DFT results

1T-niobium(IV) sulfide (P-3m1) (uniaxial [0001] strain of -1.5%, laterally clamped) was studied in rev-vdW-DF2, where its density of states within about 0.2 eV of the Fermi level equals 0.576 states/eV per atom, its mean Fermi velocity equals 4.608 10⁵ m/s, its energy relative to the unstrained cell equals 1.100 meV/atom and its uniaxial stress, positive in tension equals -0.964 GPa.
ScZr2NbC4 (P-1) was studied in DFT-r2SCAN, where its density equals 6.155 g/cm³, its mean distance to the nearest neighbour equals 2.289 Å, its lattice constant a equals 6.539 Å, its lattice constant b equals 6.542 Å and its lattice constant c equals 6.553 Å.
Nb3W3Ga2 (R32) (+1% biaxial strain in the (11-20) plane) was studied in rSCAN, where its density of states within about 0.2 eV of the Fermi level equals 0.968 states/eV per atom.
CdCoO2 (P4/mmm) was studied in DFT-r2SCAN, where its formation energy equals -0.99 eV per atom.
ordered ZnTe0.4S0.2Se0.4 (P1) (P1 ordering, 39% unlike pairs) was studied in DFT-r2SCAN, where its volume equals 24.2 Å³ per atom.
In experiments on NiWO4 (P2/c), the ordered moment is 2.25 μB (for Ni, by neutron diffraction, on a single crystal). wolframite nickel tungsten oxide was studied in DFT-PBEsol, where its hole mass (harmonic mean over directions) equals 1.593 m_e and its largest spin moment on one atom equals 1.506 μB.
ScLaAl2O6 (P-3m1) was studied in DFT-r2SCAN, where its volume equals 11.8 Å³ per atom.
Within DFT-PBEsol, ordered ScSi0.25Ge0.75 (Cm) (atomic ordering with Cm symmetry) is found to have a volume of 18.3 Å³ per atom.